Formula & Symmetry & measured & Theory & Remark & Volume per atom [Å3/atom] \\
\hline
PtCoNiCuRu$_{4}$ & I4mm, no. 107 & - & SevenNet-l3i5 (machine-learned potential) & - & 13.2 \\
Hf$_{4}$Pd$_{2}$AgAu$_{5}$ & I4mm, no. 107 & - & MACE-MPA-0 (machine-learned potential) & - & 18.2 \\
Co2NiCu3 & P3m1 & - & DFT (r2SCAN) & - & 11.1 \\
BiIn$_{2}$Sb$_{3}$Te$_{9}$ & Cm, no. 8 & - & HSE06+D3 & - & 32.2 \\
CdPbS2 & P4/mmm & - & r2SCAN+rVV10 & - & 23.2 \\
NbFe & Pm-3m & - & DFT (PBEsol) & - & 13.9 \\
Ta$_{2}$Au & P-1, no. 2 & - & EAM (force field) & doubtful: it relaxed to a cell whose proportions differ from the given one's by over 8% & 18.4 \\
Ti4In & Immm & - & DFT (PBEsol) & - & 17.5 \\
CaCo2As2 & P4/nmm & - & MACE-MPA-0 (machine-learned potential) & - & 16.0 \\
Sc$_{3}$Bi$_{2}$Te & C2/c, no. 15 & - & DFT (PBEsol) & - & 25.6 \\
V6W5Mo & Immm & - & DFT (r2SCAN) & - & 14.4 \\
TaRh2Al & P4/mmm & - & PET-OMAD-S (machine-learned potential) & - & 14.3 \\
Y$_{8}$O$_{3}$N$_{3}$ & C222, no. 21 & - & DFT (r2SCAN) & - & 16.6 \\
Ti4Fe2Ir4Pd2Zn3Ga & Fmm2 & - & MACE-MPA-0 (machine-learned potential) & - & 14.1 \\
Ti$_{6}$CuTe$_{2}$ & P-62m, no. 189 & - & DFT (PBEsol) & - & 17.1 \\
VNi & Cmmm, no. 65 & - & PET-OMat-S (machine-learned potential) & - & 12.0 \\
K2NiF4-type Ca2SiO4 & I4/mmm & Ca2SiO4 (P21/c): volume = 12.32 Å³/atom (diffraction) & PET-OMat-S (machine-learned potential) & - & 10.9 \\
LaAu$_{2}$Ag$_{2}$ & I4/mmm, no. 139 & - & DFT (r2SCAN) & - & 22.1 \\
tetragonal lanthanum orthovanadate & I4$_{1}$/amd, no. 141 & LaVO4 (P21/c): volume = 13.91 Å³/atom (diffraction) & MACE-MPA-0 (machine-learned potential) & - & 15.6 \\
ScCl$_{2}$Br & C2/m, no. 12 & - & PET-MAD-S 1.6+D3(BJ) (machine-learned potential) & - & 27.4 \\
Sr$_{3}$SiCl$_{2}$ & Immm, no. 71 & - & r2SCAN+D3(BJ) & - & 30.6 \\
ZnSnO3 & C2 & - & SevenNet-0+D3(BJ) (machine-learned potential) & - & 17.0 \\
orthorhombic ordered Ba$_{0.5}$Sr$_{0.5}$RhCoSn$_{2}$ & Imma & - & DFT (r2SCAN) & - & 21.7 \\
Sr2ScBiO6 & R-3 & - & SevenNet-0 (machine-learned potential) & - & 14.4 \\